r²SCAN gives orthorhombic Rh2CuO6 (space group No. 58) a volume per atom of 10.1 Å³/atom.
PBEsol gives tetragonal lead fluoride (space group No. 129) (compare: structure) a V0 (PBEsol) of 15.41 Å³/atom and a formation energy calculated with the PBEsol functional of -2.292 eV atom⁻¹. Measurements on PbF2 (Fm-3m) find a volume of 18.02 Å³/atom (diffraction). Measurements on PbF2 (orthorhombic, Pnma) find a formation enthalpy of -679 kJ/mol.
r²SCAN+rVV10 predicts that glaserite-type V2LuRb3O8 has a mass per unit volume of 4.68 g/cm3, an energy above the lowest-energy combination of other phases of -36 meV/atom and an atomization energy per atom of 5.67 eV atom⁻¹.
r²SCAN+rVV10 predicts that tetragonal ReK2Br2Cl4 (space group No. 87) has a max. atomic moment of 1.82 μ_B, a magnetization of 0.00 T and an energy of the lowest non-ferromagnetic order relative to the ferromagnetic state of -14 meV per magnetic atom.
r²SCAN+rVV10 predicts that clausthalite (lead selenide) has a mass per unit volume of 8.20 g/cm3, an energy above the lowest-energy combination of other phases of -356 meV/atom and an atomization energy per atom of 3.57 eV atom⁻¹. Measurements on it find a density of 8.1 g/cm³ (clausthalite, 288 K) and a cohesive energy of 523 kJ/mol (heats of formation).
PBE predicts that hexagonal ScHSe (space group No. 194) has a calculated lowest direct bandgap of 0.99 eV.
r²SCAN+U+rVV10 gives orthorhombic Mn2NaRbO4 (space group No. 31) a heat of formation of -1.94 eV atom⁻¹.
r²SCAN gives tetragonal BiMn2Li5P2 (space group No. 139) a volume per atom of 17.1 Å³/atom.
r²SCAN+rVV10 gives triclinic Cr2La2O5N (space group No. 1) a total magnetic moment per atom of 0.20 μ_B/atom.
r²SCAN gives KLi2Sb (space group R-3m) a heat of formation of -0.69 eV atom⁻¹.
r²SCAN predicts that trigonal BeFe4P (space group No. 164) has a mass per unit volume of 6.69 g/cm3, an energy above the lowest-energy combination of other phases of 152 meV/atom, an atomization energy per atom of 4.39 eV atom⁻¹ and a N(EF) of 0.49 per eV per atom.
r²SCAN+U gives tetragonal VBa11O13 (space group No. 123) a mass per unit volume of 5.98 g/cm3 and an energy above the lowest-energy combination of other phases of 14 meV/atom.
r²SCAN+rVV10 predicts that rhombohedral bismuth oxychloride(0001) (space group No. 166) has a surface energy σ of 0.11 J/m².
r²SCAN predicts that La2SnGe2 (space group P4/mbm) has a mass per unit volume of 6.76 g/cm3, an energy above the lowest-energy combination of other phases of -9 meV/atom, an atomization energy per atom of 4.65 eV atom⁻¹ and a N(EF) of 0.43 per eV per atom.
r²SCAN gives MnSc2Se4 (space group Fd-3m) a max. atomic moment of 4.30 μ_B, a magnetization of 0.00 T and an energy of the lowest non-ferromagnetic order relative to the ferromagnetic state of -5 meV per magnetic atom. Measurements on it find an ordered moment of 3.57 μB (for Mn, 1.25 K, neutron powder diffraction) and a saturation moment per atom of 0.6786 μB (single crystal, in a saturating field, 0.5 K, pulsed-field magnetization to 23 T).
r²SCAN gives rhombohedral RbNbB2O6 (space group No. 166) a calculated band gap of 2.68 eV.